Within PBE+U, lithium manganese iron oxide (Li3Mn2FeO6) [No. 12] is found to have an E_form of -2.08 eV atom⁻¹.
Ge3Si2 [R3m] (-2.4% biaxial strain in the (0001) plane, other dimensions held) was studied in LDA (remark: doubtful: the gap is so narrow that the bands may be inverted), where its effective mass of electrons equals 0.28 m_0.
Experiment gives Al0.5In0.5P (alloy, F-43m) a smallest direct gap of 2.61 eV (film, 6e+17 carriers per cm³, p-type cladding layer in laser structure, photoreflectance). Within PBE0@PBE, indium aluminum phosphide (InAlP2) [No. 156] (-1% equibiaxial strain in (11-20)) is found to have a computed smallest direct gap of 3.014 eV.
Within GGA-PBEsol, magnesium copper selenide (MgCuSe2) [No. 31] is found to have a DOS near E_F (about ±0.2 eV) of 0.634 states/eV per atom.
BaCr3O7 [Pmmn] was studied in PBE+U, where its largest on-site spin moment equals 2.380 μ_B.
Within GGA-PBEsol, SiGeO4 [P63mc] (remark: doubtful) is found to have a lattice parameter a of 5.475 Å, a lattice parameter c of 8.935 Å and a ⟨d⟩ from the Ge site to its 4 NNs of 1.733 Å.
Ag3LiS2 [Ibam] was studied in LDA, where its computed band gap E_g equals 1.36 eV.
Within WC, HfWO5 [Pm] is found to have a computed band gap E_g of 0.35 eV.
Within WC, MoFePtNi [P4mm] is found to have a net spin moment of 0.83 μ_B/atom.
Within LDA, In4PBi3 [No. 38] (-0.5% [010] uniaxial strain) is found to have a volume per atom of 26.3 Å3/atom.
Within optB88-vdW, zirconium carbide (Zr3C2) [No. 194] is found to have a DOS near E_F (about ±0.2 eV) of 0.247 states/eV per atom.
Mg4TeSe3 [No. 215] was studied in PET-OMat-S (machine-learned potential), where its volume per atom equals 28.7 Å3/atom.
Within GGA-PBEsol, MgZrRuAl [F-43m] (on the lattice of MgZrRuGa) is found to have a computed band gap E_g of 0.00 eV.
tungsten molybdenum oxide (W3MoO12) [No. 25] (+2.4% [010] uniaxial strain) was studied in GGA-PBE (remark: doubtful), where its harmonic average of the effective mass of holes over crystal directions equals 1.694 m_0.
barium zinc fluoride (BaZnF4) [No. 166] was studied in LDA, where its computed band gap E_g equals 3.92 eV.
As measured, unstrained La2Co3 (Cmce) has an ordered moment of 0.35 μB (powder, for Co, neutron diffraction). La2Co3 [Cmce] (+0.8% uniaxial strain along [001]) was studied in GGA-PBEsol, where its DOS near E_F (about ±0.2 eV) equals 0.904 states/eV per atom, its spin polarization near E_F equals -28.59 %, its largest on-site spin moment equals 0.796 μ_B, its E(ε) − E(0) equals 0.100 meV per atom and its σ_uniaxial (tensile > 0) equals 0.143 GPa.
Within revPBE, vacancy-ordered double perovskite cesium tellurium chloride is found to have a harmonic average of the effective mass of holes over crystal directions of 2.246 m_0.
As measured, TiH2 (Fm-3m) has a volume of 7.25 Å³/atom (diffraction). Within LAK, delta-TiH2 [Fm-3m] is found to have a volume per atom of 7.3 Å3/atom.
FePtNi6 intermetallic [No. 25] was studied in GGA-PBE, where its E_form equals -0.06 eV atom⁻¹.
silver cadmium vanadium oxide (AgCdVO4) [No. 62] was studied in HSE, where its computed smallest direct gap equals 3.534 eV.
Within HSE06@PBE, a sheet of Zn3Pb2SiCl18 is found to have a computed band gap E_g of 2.76 eV.
Ge2Si5C5 [Cm] (at 8 GPa) was studied in revPBE+D3(BJ) (remark: doubtful: the cells may differ in a second way, such as a distortion that only some of them made, so their differences needn't come from the stated change), where its DOS near E_F (about ±0.4 eV) equals 0.257 states/eV per atom.
Within r²SCAN, K6Si2O7 [No. 14] (+3% equibiaxial strain in (100)) is found to have an E(ε) − E(0) of 7.314 meV per atom and an average in-plane stress (tensile positive) of 2.391 GPa.
strontium orthostannate (Sr2SnO4) [No. 139] (same cell size and shape as Sr2TiO4) was studied in GGA-PBEsol, where its mean nearest-neighbour distance equals 2.090 Å and its ⟨d⟩ from the Sn site to its 6 NNs equals 1.983 Å.